## Zn5Ga4Al2 (C2/m, No. 12)
r²SCAN results
ΔH_f: 0.06 eV atom⁻¹

## Zr3GeO8 (I-42m, No. 121)
r²SCAN results
⟨V_Bader⟩(Zr): 9.9 Å³
⟨V_Bader⟩(Ge): 6.9 Å³
⟨V_Bader⟩(O): 11.9 Å³

## Ba2MgB6O12 (R-3, No. 148)
r²SCAN results
volume per atom: 11.4 Å³ per atom
measured: volume = 11.57 Å³/atom (293 K, diffraction)

## Fe2NiPt4Cu (P4mm, No. 99)
r²SCAN results
number of electrons in occupied 3d states per Cu atom: 9.7
occupied Cu 3d band center relative to the Fermi level: -2.45 eV

## InSeS (P21/c)
r2SCAN+rVV10 results
single-crystal elastic constant C46: 0.3 GPa

## SrPd2In2 (I4/mmm, No. 139)
r²SCAN results
number of electrons in occupied 4d states per Pd atom: 9.4
occupied Pd 4d band center relative to the Fermi level: -3.05 eV
number of electrons in occupied 5s states per In atom: 1.3
occupied In 5s band center relative to the Fermi level: -5.70 eV
number of electrons in occupied 5p states per In atom: 2.2
occupied In 5p band center relative to the Fermi level: -2.41 eV

## ZrGa2 (Cmmm, No. 65)
r²SCAN results
Zr 4d partial density of states at the Fermi level per eV per Zr atom: 0.57
Ga 4s partial density of states at the Fermi level per eV per Ga atom: 0.023
Ga 4p partial density of states at the Fermi level per eV per Ga atom: 0.14

## CaCdI4 (C2/m)
r2SCAN+rVV10 shifted to the HSE06 gap results
direct optical absorption onset E_onset at 1 μm⁻¹: 3.45 eV
computed absorption onset relative to the band gap: 0.13 eV
direct optical absorption onset E_onset at 10 μm⁻¹: 4.07 eV
absorption coefficient at 589 nm from direct transitions: 0.00 per μm
theoretical maximum power conversion efficiency of a 0.5 μm thick solar cell from direct absorption: 1.6 %

## TbVO2(SeO3)2 (P2_1/m, No. 11)
HSE results
remark: 4f levels left out
computed direct gap E_g^dir: 2.75 eV

## Mg4IrPt3 (P4/mmm, No. 123)
r²SCAN results
average partial charge on magnesium by Bader partitioning: 1.63 e
average partial charge on iridium by Bader partitioning: -1.73 e
average partial charge on platinum by Bader partitioning: -1.59 e

## Sc6GaBi2 (P-62m, No. 189)
r²SCAN results
number of electrons in occupied 3d states per Sc atom: 1.9
occupied Sc 3d band center relative to the Fermi level: -1.59 eV
number of electrons in occupied 4s states per Ga atom: 1.2
occupied Ga 4s band center relative to the Fermi level: -6.73 eV
number of electrons in occupied 4p states per Ga atom: 3.0
occupied Ga 4p band center relative to the Fermi level: -1.98 eV

## Nd3Rh4Ge13 (Pm-3n, No. 223)
r²SCAN results
ΔH_f: -0.52 eV atom⁻¹